Simulation summary

With r2SCAN, we obtain for Ga2AlSb3 in I-4m2 (+2.4% [100] uniaxial strain) a mean atomic volume of 29.5 Å3/atom.
Calculations on Ac4N2SeO2 in C2/m with r2SCAN yield a hole effective mass (harmonic mean over directions) of 0.764 m_e and a maximum zone-centre vibrational frequency of the computational cell of 500.3 1/cm.
With SevenNet-l3i5 (machine-learned potential), we obtain for Cd3Zn4Te7 in R3m a compression modulus of 39 GPa.
Calculations on Li4AgAu3S4 in C2/m with HSE06 yield an E_form of -0.81 eV atom⁻¹.
With vdW-DF-cx, we obtain for CoPt2Pd in P-1 a density of states within about 0.4 eV of the Fermi energy of 1.307 states/eV per atom, a spin polarisation near the Fermi level of -48.87 % and a largest atomic spin magnetic moment of 1.982 μB.
With PET-OMAD-S (machine-learned potential), we obtain for LaZnGa2 in R-3m a mean atomic volume of 20.8 Å3/atom.
Calculations on Ba3WO6 in R-3 with HSE06 yield a calculated energy band gap of 4.50 eV.
Calculations on Zr2MoSi6 in C222 with PET-OMat-S (machine-learned potential) yield a mean atomic volume of 15.5 Å3/atom.
Calculations on Y2AuZn in Pm with r2SCAN yield a lattice constant a of 3.745 angstrom, a b of 4.589 angstrom, a unit-cell parameter c of 5.614 angstrom, a calculated density of 7.777 g/cm3, an average nearest-neighbor distance of 2.927 angstrom and a cell angle beta (conventional cell) of 103.1 degrees.
Calculations on K2NaH3F6 in C2/m with PBEsol yield a calculated energy band gap of 6.75 eV.
With r2SCAN, we obtain for BaCrF6 in R-3m (at p = 8 GPa) (remark: without LO-TO splitting) an ω_max(Γ) of 660 1/cm.
With EAM (force field), we obtain for PtAl7 in P2/m (remark: without LO-TO splitting) an ω_max(Γ) of 323 1/cm.
With PBEsol, we obtain for Y3ScO in Pm-3m a mean atomic volume of 22.1 Å3/atom.
Calculations on ZrSc7Sb4 in I-42m with r2SCAN+SOC yield a mean atomic volume of 23.2 Å3/atom.
Calculations on TiVGe in Ima2 with r2SCAN+D3(BJ) yield a density of states within about 0.2 eV of the Fermi energy of 0.731 states/eV per atom.
Calculations on KGaSi in P63/mmc with mBEEF yield a hole effective mass (harmonic mean over directions) of 0.178 m_e.
With r2SCAN, we obtain for NaLaScNbO6 in R3 a hole effective mass (harmonic mean over directions) of 2.132 m_e and a maximum zone-centre vibrational frequency of the computational cell of 715.5 1/cm.
Calculations on K2HgCl4 in C2/m with r2SCAN+D3(BJ)-ATM yield a m_e* of 0.51 m_e.
With optB88-vdW, we obtain for YNbN2 in R-3m a density of states within about 0.2 eV of the Fermi energy of 0.386 states/eV per atom and a mean Fermi velocity ⟨v_F⟩ of 5.138 10⁵ m/s.
With r2SCAN, we obtain for KLaTi2O6 in C2/m (remark: doubtful) a hole effective mass (harmonic mean over directions) of 1.474 m_e.
With PBEsol, we obtain for Ba2SnPb3O6 in P1 a hole effective mass (harmonic mean over directions) of 0.657 m_e, a G_Hill of 17.14 GPa, a VRH Young's modulus of 44.49 GPa, a maximum zone-centre vibrational frequency of the computational cell of 535.5 1/cm, a mixing energy relative to BaSn2O3 and BaPb2O3 in the C2/c structure of -3.960 meV atom⁻¹ and a Poisson's ratio from the Hill-averaged bulk and shear moduli of 0.298.
Calculations on GaAlBi2 in R3m with mBEEF yield a density of states within about 0.2 eV of the Fermi energy of 0.036 states/eV per atom.
With PBEsol, we obtain for stannite-type Cu2ZnSnS4 (+1.5% [100] uniaxial strain) a strain energy of 0.677 meV atom⁻¹ and a uniaxial stress σ (positive in tension) of 0.768 GPa.
Calculations on Sc3PtNi2 in P4/mmm with PBEsol+DMFT yield a largest screened d-shell local moment in the paramagnetic phase of 0.072 μB, a largest instantaneous d-electron local moment of 1.008 μB and a quasiparticle mass enhancement 1/Z of 1.128.
With r2SCAN+D3(BJ), we obtain for SbF3 in Ama2 (at p = 1 GPa) a mean atomic volume of 15.2 Å3/atom. As measured, SbF3 (Ama2) at ambient pressure has a volume of 16.76 Å³/atom (diffraction).
With r2SCAN, we obtain for Ga3BN2P2 in P-4m2 a m_e* of 0.19 m_e.
With r2SCAN, we obtain for YAgOTe in R-3m a hole effective mass (harmonic mean over directions) of 0.482 m_e.
Calculations on SrHOI in P63mc (at 3 GPa) with HSE06 yield a calculated lowest direct band-gap energy E_dir of 4.912 eV.
Calculations on Na2Al2STeSe2 in C2 with r2SCAN yield a calculated lowest direct band-gap energy E_dir of 3.380 eV.
With r2SCAN+D3(BJ), we obtain for Nb2SSe3 in P3m1 an E_form of -1.06 eV atom⁻¹.
With PBEsol, we obtain for RbMgZnBO3Br2 in R3 an E_form of -2.06 eV atom⁻¹.
Calculations on Mg4S2SeTe in R3m with PET-MAD-S 1.6 (machine-learned potential) (remark: without LO-TO splitting) yield an ω_max(Γ) of 381 1/cm.